{"formula": "perovskite gadolinium orthogallate", "xc": "r²SCAN", "a-axis CTE at 300 K [ppm/°C]": 4.5, "linear thermal expansion coefficient αb at 300 K [ppm/°C]": 10.1, "αc(300 K) [ppm/°C]": 9.9}
{"formula": "baddeleyite-type tantalum oxide nitride", "xc": "r²SCAN", "a-axis CTE at 300 K [ppm/°C]": 4.2, "linear thermal expansion coefficient αb at 300 K [ppm/°C]": 4.0, "αc(300 K) [ppm/°C]": 4.5}
{"formula": "Nb8Cu2O21", "sg": "C2/m", "xc": "r²SCAN", "a-axis CTE at 300 K [ppm/°C]": 5.7, "linear thermal expansion coefficient αb at 300 K [ppm/°C]": 5.0, "αc(300 K) [ppm/°C]": 4.2}
{"formula": "GaInSb2", "sg": "I-42d", "xc": "r2SCAN+rVV10", "a-axis CTE at 300 K [ppm/°C]": 6.5, "linear thermal expansion coefficient αb at 300 K [ppm/°C]": 6.5, "αc(300 K) [ppm/°C]": 5.7}
{"formula": "Ba2P2TeO9", "sg": "P-1", "xc": "r²SCAN", "a-axis CTE at 300 K [ppm/°C]": 12.8, "linear thermal expansion coefficient αb at 300 K [ppm/°C]": 13.9, "αc(300 K) [ppm/°C]": 10.8}
{"formula": "Ga3InO6", "sg": "P-1", "xc": "r²SCAN", "a-axis CTE at 300 K [ppm/°C]": 4.8, "linear thermal expansion coefficient αb at 300 K [ppm/°C]": 5.0, "αc(300 K) [ppm/°C]": 5.5}
{"formula": "GaGd3O6", "sg": "Cmc2_1", "xc": "r²SCAN", "a-axis CTE at 300 K [ppm/°C]": 8.9, "linear thermal expansion coefficient αb at 300 K [ppm/°C]": 9.3, "αc(300 K) [ppm/°C]": 6.5, "expt.": "linear thermal expansion coefficient 9.76 10⁻⁶/K (polycrystal, 298 to 1273 K, high-temperature X-ray diffraction)"}
{"formula": "Al8Mn4La", "sg": "I4/mmm", "xc": "r²SCAN", "a-axis CTE at 300 K [ppm/°C]": 13.0, "linear thermal expansion coefficient αb at 300 K [ppm/°C]": 13.0, "αc(300 K) [ppm/°C]": 18.9}
{"formula": "hcp elemental silver", "xc": "r²SCAN", "a-axis CTE at 300 K [ppm/°C]": 21.0, "linear thermal expansion coefficient αb at 300 K [ppm/°C]": 21.0, "αc(300 K) [ppm/°C]": 19.5, "expt.": "Ag (Fm-3m): linear thermal expansion coefficient 20 10⁻⁶/K (273 to 373 K), linear thermal expansion coefficient 19 10⁻⁶/K (>99% pure)"}
{"formula": "α-AlF3", "sg": "R-3c", "xc": "r²SCAN", "a-axis CTE at 300 K [ppm/°C]": 27.0, "linear thermal expansion coefficient αb at 300 K [ppm/°C]": 27.0, "αc(300 K) [ppm/°C]": 2.6}
{"formula": "Ti2MgO4", "sg": "I4_1/a", "xc": "r2SCAN+U", "a-axis CTE at 300 K [ppm/°C]": 5.4, "linear thermal expansion coefficient αb at 300 K [ppm/°C]": 5.4, "αc(300 K) [ppm/°C]": 5.2}
{"formula": "Bi2GeO5", "sg": "Cmc2_1", "xc": "r²SCAN", "a-axis CTE at 300 K [ppm/°C]": 7.6, "linear thermal expansion coefficient αb at 300 K [ppm/°C]": 11.6, "αc(300 K) [ppm/°C]": 11.4}